Simulation summary

According to DFT (r2SCAN), rhombohedral Sr3CuAg2As3 (strontium copper silver arsenide) (space group R32, rhombohedral) has a mean atomic volume of 24 Å³ per atom.
At the r2SCAN+D4 level, rhombohedral In4Se3S (space group R3m, rhombohedral) (pressurized to 1 GPa) shows a mean atomic volume of 28 Å³ per atom.
According to r2SCAN-L, tetragonal ZrInSi2 (zirconium indium silicide) (space group P4/mmm, tetragonal) has a mean atomic volume of 18 Å³ per atom.
At the HSEsol level, hexagonal intermetallic TiPt2Ga (space group P6_3/mmc, hexagonal) shows a mean atomic volume of 16 Å³ per atom.
At the hybrid DFT (HSE06) level, Si4C3Ge (space group I-42m) (-0.5% uniaxial strain along [110]) shows a mean atomic volume of 12 Å³ per atom.
At the DFT-PBEsol level, LaGaGe (space group P6/mmm) shows a mean atomic volume of 23 Å³ per atom.
At the hybrid DFT (HSE06) level, cubic silicon diselenide (space group Pa-3, cubic) shows a mean atomic volume of 19 Å³ per atom. As measured, SiSe2 (Ibam) has a volume of 28.25 Å³/atom (diffraction).
According to PET-OMat-S+D3(BJ) (machine-learned potential), monoclinic Sb6S3Se2Te4 (space group Cm, monoclinic) has a mean atomic volume of 28 Å³ per atom.
According to PBEsol+D3(BJ), monoclinic NaO2Cl (space group C2/c, monoclinic) has a mean atomic volume of 14 Å³ per atom.
At the DFT (r2SCAN) level, cubic Na3TeF (space group Pm-3m, cubic) (under uniaxial strain of +1.2% in the [111] direction) shows a mean atomic volume of 20 Å³ per atom.
At the OFR2 level, Ti2AgNiAl2 (space group P-6m2) shows a mean atomic volume of 15 Å³ per atom.
According to MACE-MPA-0+D3(BJ) (machine-learned potential), orthorhombic K2PtSb2 (potassium platinum antimonide) (space group Cmcm, orthorhombic) has a mean atomic volume of 31 Å³ per atom.